Simulation summary

According to PBEsol, tetragonal In2AsBi (space group I-42d) has an energy of formation of -0.05 eV per atom.
At the LDA level, tetragonal AgCuHgGeS4 (space group I-4) shows a volume of 20.3 Å³ per atom.
At the HISS level, L12 VPd3 (remark: not the ground state; doubtful) shows a lowest optical phonon at the zone centre (negative if imaginary) of 136.8 cm⁻¹.
At the PBEsol level, GeNi3Si2 (space group P4mm) (on the lattice of PtNi3Si2) shows a density of states within about 0.2 eV of the Fermi level of 0.457 states/eV per atom, a Drude plasma energy (mean over directions) of 5.210 eV, a Drude plasma energy (in the basal plane) of 4.962 eV, a Drude plasma energy (along c) of 5.674 eV, a resistivity times mean free path, ρλ (mean over directions) of 10.11 10⁻¹⁶ Ω m² and a resistivity times mean free path, ρλ (in the basal plane) of 11.26 10⁻¹⁶ Ω m².
At the LDA (VWN) level, HfPd2Al (space group P4/mmm) (remark: doubtful: it includes the strain energy of another functional's geometry) shows an energy relative to the Fm-3m structure of 35.04 meV/atom.
At the mTASK level, orthorhombic NaTl3Br4 (space group Cmmm) (uniaxial [010] strain of +3%, laterally clamped) shows a calculated band gap of 4.46 eV.
According to PBEsol, monoclinic Bi2Se3 (space group P21/m) has a volume of 30.5 Å³ per atom. In experiments on Bi2Se3 (R-3m), the volume is 28.38 Å³/atom (diffraction).
According to PET-MAD-S 1.6 (machine-learned potential), tetragonal Rb2CaCdAs2 (space group P-4m2) has a volume of 31.6 Å³ per atom.
According to G0W0+BSE, monoclinic GeTiO4 (space group Cc) has a binding energy of the lowest direct exciton of 2.088 eV and a refractive index at 589 nm with excitons of 1.713.
At the revPBE0 level, Al2PSb (space group P3m1) (-3% uniaxial strain along [11-20]) shows a calculated band gap of 1.51 eV.
At the DD-r2SCANH level, cubic KTaO3 (ε_biax = +1.5% in the (110) plane, all other strains zero) shows a calculated smallest direct gap of 4.492 eV. In experiments on unstrained KTaO3 (Pm-3m), the smallest direct gap is 4.35 eV (single crystal, spectroscopic ellipsometry).
According to PET-OMAD-S+D3(BJ) (machine-learned potential), rhombohedral ZnSiN2 (space group R3m) (P = 10 GPa) has a volume of 9.8 Å³ per atom.
According to HSE12s, MoGeO2 (space group R-3m) (-1% uniaxial strain along [11-20]) has a calculated band gap of 0.00 eV.
At the PBEsol level, hexagonal HfPt2Ga (space group P63/mmc) ((11-20)-plane biaxial strain: -0.75%) shows a density of states within about 0.2 eV of the Fermi level of 0.424 states/eV per atom, an energy relative to the unstrained cell of 1.884 meV/atom and a mean in-plane stress, positive in tension of -2.443 GPa.
According to r²SCAN, K5AuBr4 (space group C2/m) (on the lattice of K5AuCl4) has a lowest optical phonon at the zone centre (negative if imaginary) of 40.23 cm⁻¹, a mean electronic relative permittivity of 2.861 and a long-wavelength refractive index (mean over directions) of 1.692.
According to PBEsol, trigonal In2GaN3 (space group P-3m1) (uniaxial [0001] strain of +1.5%, laterally clamped) has an energy relative to the unstrained cell of 2.920 meV/atom and a uniaxial stress, positive in tension of 5.672 GPa.
According to HISS, rhombohedral In4AuSb5 (space group R3m) has a volume of 33.2 Å³ per atom.
According to PET-MAD-S 1.6 (machine-learned potential), trigonal InAl3SbAs3 (space group P3m1) has an energy of formation of -0.44 eV per atom.
According to HISS, trigonal Sc2GaN3 (space group P3m1) (using the In2GaN3 cell parameters) has a calculated band gap of 3.96 eV.
At the r²SCAN level, rhombohedral LuLiSTe (space group R-3m) (remark: without LO-TO splitting) shows a top optical phonon of 316 cm⁻¹.
According to PBEsol, rhombohedral LiNO3 (space group R-3c) has a lowest optical phonon at the zone centre (negative if imaginary) of 132.5 cm⁻¹.
According to LDA, half-Heusler HfRhAs (remark: without LO-TO splitting) has a top optical phonon of 221 cm⁻¹.
At the r²SCAN level, orthorhombic BaCaZnTe3 (space group Cmcm) shows a lattice constant a of 4.523 Å, a lattice constant b of 15.07 Å, a lattice constant c of 11.86 Å, a density of 5.139 g/cm³, a mean distance to the nearest neighbour of 2.895 Å and a mean distance from Ba to its 6 nearest neighbours of 3.538 Å.
At the r2SCAN+SOC level, monoclinic Ca4Ir3RhAg2 (space group Cm) shows a volume of 21.3 Å³ per atom.